Formula & Space group & Case & Method & Result & measured \\
\hline
orthorhombic Ti$_{2}$CdPb & Pmmm & (001) in-plane biaxial strain of +0.75% & r2SCAN+rVV10 & volume per atom 19.4 A^3/atom & - \\
RhAl2 & P4/mmm & - & PET-MAD-S 1.6 (machine-learned potential) & volume per atom 16.6 A^3/atom & - \\
tetragonal PdCoPt$_{3}$Ni$_{3}$ & P$\bar{4}$m2 & - & SevenNet-l3i5 (machine-learned potential) & ΔE$_{f}$ -0.09 eV/atom & - \\
tetragonal SnSb & P4/mmm & uniaxially strained by +0.75% along [110] & r2SCAN meta-GGA & volume per atom 28.9 A^3/atom & unstrained SnSb (Fm-3m): volume 28.79 Å³/atom (diffraction) \\